First-principles data

[GLLB-SC] Zn₄SSe₂Te (I4̄), +1.5% uniaxial strain along [100]: computed electronic band gap = 2.03 eV
[DFT-PBE] Mo₃Ni₂C (P4₁32): highest spin magnetic moment among all atomic sites = 0.000 μB
[DFT-PBEsol] Co3CdN (Pm-3m): mean atomic volume = 10.8 A^3/atom; vs experimental value: volume = 11.34 Å³/atom (diffraction)
[DFT-PBEsol] Si₂GeSn (Cm), -0.5% uniaxial strain along [100]: mean atomic volume = 23.6 A^3/atom
[DFT-PBEsol] KInPI (R3m): formation energy = -0.64 eV/atom
[DFT (r2SCAN)] ThTc₂Si₂ (I4/mmm), -1.6% biaxial strain in the (001) plane: unit-cell parameter a = 4.217 Å, unit-cell edge length c = 9.935 Å, density = 9.098 g/cc, avg. NN distance r_NN = 2.587 Å, out-of-plane strain ε_⊥ for the (001) orientation = 2.545 %
[DFT (LDA)] Na₂PtO₂ (Immm), -1.2% biaxial strain in the (001) plane: mean atomic volume = 12.7 A^3/atom; vs experimental value: unstrained Na2PtO2 (Immm): volume = 13.71 Å³/atom (diffraction)
[rev-vdW-DF2] InBNP (P3m1): density = 5.126 g/cc, avg. NN distance r_NN = 2.083 Å, unit-cell parameter a = 2.923 Å, unit-cell edge length c = 14.94 Å, mean first-shell distance ⟨R⟩ for the In site = 2.931 Å
[DFT-PBEsol] BaPtSb (P-6m2): mean atomic volume = 28.8 A^3/atom
[rSCAN] TaAl (P4/mmm), +1% uniaxial strain along [001]: mean atomic volume = 16.7 A^3/atom
[DFT-PBEsol] VAsBr (Cmmm), at 1 GPa: longest Br–X distance (X = first-shell neighbor) = 2.589 Å, relative volume change = -1.445 %
[PBE0@PBE] In₂AlGaS₆ (R3): computed min. direct gap = 2.345 eV
[DFT-PBE] Ta₄VN₅ (P6̄m2): DOS near E_F (about ±0.2 eV) = 0.066 states/eV per atom
[MACE-MPA-0+D3(BJ) (machine-learned potential)] Tl₂TaNbO₆ (P4/mmm), +3% uniaxial strain along [110], other dimensions held: elastic strain energy = 11.43 meV/atom, axial stress under uniaxial loading (tensile positive) = 8.768 GPa
[HSE06@PBE] beryllium dichloride (P3̄m1), +0.8% uniaxial strain along [1-100]: computed electronic band gap = 7.17 eV
[DFT-PBEsol] Zn₃S₂Se (P3m1): formation energy = -0.75 eV/atom